Simulation summary

| crystal | symmetry | theory | E$_{form}$ [eV/atom] | measured |
|---|---|---|---|---|
| AlCuTa | #38 | r2SCAN | -0.3 | - |
| orthorhombic Ag$_{8}$GeS$_{6}$ | - | HSE06 | -0.2 | formation enthalpy -287.9 kJ/mol, or -0.1989 eV/atom (powder, 298 K, EMF with Ag4RbI5 solid electrolyte) |
| Bi$_{6}$SbO$_{12}$ | #148 | PBEsol | -1.3 | - |
| Bi2MnScO6 | C2/c | r2SCAN+U | -2.2 | - |
| Bi$_{3}$Gd$_{4}$ | #220 | r2SCAN+rVV10 | -1.0 | - |
| GaNi$_{2}$Pu | #51 | r2SCAN+rVV10 | -0.4 | - |
| CuGeAs2 | I-42d | r2SCAN | 0.0 | - |
| Zr$_{2}$LaN$_{2}$ | #71 | r2SCAN | -1.5 | - |
| La$_{2}$CN$_{3}$Cl | #65 | r2SCAN+rVV10 | -1.6 | - |
| Sr$_{16}$Mn$_{7}$GeMo$_{8}$O$_{48}$ | #2 | r2SCAN+U | -2.6 | - |
| caesium hexachlorogermanate (Cs$_{2}$GeCl$_{6}$) | #225 | r2SCANh | -1.7 | formation enthalpy -1451 kJ/mol, or -1.671 eV/atom (single crystal, 298 K) |
| Ce3AlC | Pm-3m | r2SCAN | -0.3 | - |
| Zn$_{3}$Pd$_{13}$ | #38 | r2SCAN | -0.3 | - |
| PbIrEr | #189 | r2SCAN | -0.7 | - |
| V$_{5}$SiC$_{2}$ | #63 | r2SCAN | -0.6 | - |
| Bi$_{4}$CaO$_{8}$ | #2 | r2SCAN | -1.4 | - |